Computed values

C10H10Cl4N2Pt (C2/m) was studied in r2SCAN+rVV10+SOC, where its mean atomic volume equals 11 Å3/atom. As measured, it has a volume of 11.74 Å³/atom (173 K, diffraction).

monoclinic CdTeSe2 (C2/m, #12) was studied in optB88-vdW, where its density of states within about 0.2 eV of the Fermi energy equals 0.186 states/eV per atom, its Hill-averaged shear modulus G_H equals 19.05 GPa, its Young's modulus (Voigt–Reuss–Hill average) equals 50.16 GPa, its Poisson's ratio from the Hill-averaged bulk and shear moduli equals 0.316, its longitudinal sound velocity v_l (polycrystalline) equals 3.450 km/s and its v_t (polycrystal) equals 1.788 km/s.